First-principles data

| Compound | Symmetry | System | Theory | Calculated VBM–CBM gap [eV] | lab value |
|---|---|---|---|---|---|
| SrTiPb2O6 | P4mm | - | GW (G0W0 from PBE) | 1.3 | - |
| Pt2CoAl2 | I4/mmm | - | LDA | 0.0 | - |
| Tl3AsSeS2 | Cm | - | optB88-vdW | 0.8 | - |
| RuNi3Al4 | P4/mmm | - | N12-SX | 0.0 | - |
| IrCo2RuSi4 | Pmmm | at 5 GPa | r²SCAN | 0.0 | - |
| Sc5InN6 | P4/mmm | under biaxial strain of -3% in the (001) plane | PBEsol | 0.0 | - |
| CsLiZrF6 | P312 | +3% biaxial strain in the (0001) plane | evGW0@r²SCAN | 11.1 | - |
| KNi2S2 | I4/mmm | - | MS-PBEl | 0.0 | band gap 0 eV (a metal, no gap) |
| TaCoNiGa | P-42m | - | HSE06 | 0.0 | - |
| CaPt2Au4 | I4/mmm | - | HSE06 | 0.0 | - |
| orthorhombic ferrous disulfide | - | +2.4% strain applied along the [010] axis | GW (G0W0 from PBE) | 0.8 | - |
| Li2Tl2SiS6 | Cc | - | r²SCAN+SOC | 1.7 | - |
| Ti4N3SO | Cm | under biaxial strain of +0.8% in the (001) plane | r²SCAN | 0.0 | - |
| tantalum(IV) chloride (TaCl4) | C2/m | - | HSE06 | 2.1 | - |
| Nb3W6Ta2Mo | Immm | - | HSE06 | 0.0 | - |
| KZrTe2 | R3m | - | TM | 0.0 | - |
| C10H10I4N2Zn | P2_1/c | - | LDA | 1.1 | - |
| indium sesquitelluride (In2Te3) | Cmc2_1 | under biaxial strain of +1% in the (001) plane | HSE12 | 1.0 | unstrained In2Te3 (F-43m): band gap 1.2 eV |
| Pt2GeSi2 | P6_3/mmc | - | HSE03+SOC | 0.0 | - |
| Sc2InGaN4 | Amm2 | - | WC | 1.5 | - |
| Pd2Ni13 | P-1 | using the Pd2Cu13 cell parameters | HSE06 | 0.0 | - |
| Ti2W2CoPt3Si8 | C2/m | - | HSE06 | 0.0 | - |
| HfW2N | P4/nmm | - | r²SCAN-L | 0.0 | - |
| Hf5MoRu4 | P4/mmm | - | HSE06 | 0.0 | - |